DFT results

O2PdRb2 (space group Cmc2_1, #36), Ba substitutional on Rb (Ba_Rb) (4-fold site), on 1 of 12 sublattice sites | evGW@r²SCAN (remark: doubtful) | calculated widest gap near the Fermi level 1.977 eV | calculated gap between filled and empty levels 1.977 eV
BaCuSF (barium copper sulfur fluoride) (space group P4/nmm, #129) | DFT (r2SCAN) | formation energy -2.29 eV per atom
Hf2Mg3 (space group R-3m, #166), neutral vacant Hf site (Va_Hf), cell size N_atoms = 35 | DFT (r2SCAN) | mean outward shift of the defect site's first shell of neighbours 0.008 Å | largest shift of a host atom 0.065 Å
Mo2Te8TiW (space group P1, #1) | hybrid DFT (HSE06) | density of states within about 0.4 eV of the Fermi level 0.331 states/eV per atom
BaSe4SrTi (space group P2_1/m, #11), Nb substitutional on Ti (Nb_Ti), on 1 of 4 sublattice sites | DFT (r2SCAN) | lattice constant a 7.166 Å | lattice constant b 7.094 Å | lattice constant c 8.947 Å | mean distance from the doped site to its 4 nearest neighbours 2.446 Å | change in volume per atom 0.745 %
Sn2Si6C7Ge (space group R3m), neutral C vacancy (site 6 of 7), 48-atom cell, from the pure elements | DFT (r2SCAN) | formation energy 3.75 eV
Ag2Au8Sc (space group C2/m, #12) | DFT (PBEsol) | calculated band gap 0.00 eV
CSe3Te4Y8 (space group R-3m, #166), neutral vacant Y site (Va_Y) (13-fold site), cell size N_atoms = 32 | DFT (PBEsol) | density of states within about 0.4 eV of the Fermi level 0.329 states/eV per atom
L12 Fe3Pt (space group Pm-3m) | r²SCAN+rVV10 | net magnetic moment 2.34 μB per atom [experiment: saturation moment per atom 2.15 μB]
C2InSZr4(11-20) surface (space group P-6m2, #187), d_slab = 5.0 Å | DFT (r2SCAN) | density of states within about 0.2 eV of the Fermi level 0.643 states/eV per atom
Bi3Li12Sb (space group Imm2, #44) | DFT (PBEsol) | mean electron effective mass 0.27 electron masses
CaAl2S4 (space group I422), Ba substituting for Ca, 1 in 4 | hybrid DFT (HSE06) | substitution energy -0.71 eV
Pd7In3 (space group C2/m) | r²SCAN+SOC (remark: doubtful: it includes the strain energy of another functional's geometry) | formation energy -0.54 eV per atom
NNbTa (space group Cm, #8), S substitutional on N (S_N) (site 2 of 2), 16.7% S doping | optB88-vdW | density of states within about 0.4 eV of the Fermi level 0.500 states/eV per atom
LaGaAl3 (space group I4mm), (100) surface, 4.3 Å film | BEEF-vdW (remark: doubtful: it includes the strain energy of another functional's geometry) | surface energy 1.04 J/m²
AlCr8Zr3 (space group P3m1, #156), neutral vacant Cr site (Va_Cr) (site 2 of 4), cell size N_atoms = 36 | HISS | density of states within about 0.4 eV of the Fermi level 0.638 states/eV per atom